DFT results

DFT-r2SCAN predicts that CsPdBr3 [C2/m] has an average volume per atom of 38 Å^3/atom.

PET-MAD-S 1.6 (machine-learned potential) predicts that TaVCN [P-3m1] has an average volume per atom of 10 Å^3/atom.

DFT-r2SCAN predicts that RuPdZnGa [Pmmm] has an average volume per atom of 14 Å^3/atom.

HSE12s predicts that CaNiN (calcium nickel nitride) [P4$_{2}$/mmc] has an average volume per atom of 15 Å^3/atom. Experimentally, it has a volume of 14.98 Å³/atom (diffraction).

r2SCAN+rVV10 predicts that LaFBr$_{2}$ [P6$_{3}$/mmc] has an average volume per atom of 27 Å^3/atom.

SevenNet-l3i5+D3(BJ) (machine-learned potential) gives 1T-PtS$_{2}$ (biaxially strained by +1.5% in the (10-10) plane) an average volume per atom of 18 Å^3/atom. Experimentally, unstrained PtS2 (P-3m1) has a volume of 18.26 Å³/atom (diffraction).

CAM-B3LYP gives Li$_{2}$ZnThTe$_{4}$ (lithium zinc thorium telluride) [P2/m] an average volume per atom of 29 Å^3/atom.

HSEsol predicts that ordered Hf$_{0.5}$Zr$_{0.5}$Co$_{2}$ [F-43m] has an average volume per atom of 13 Å^3/atom.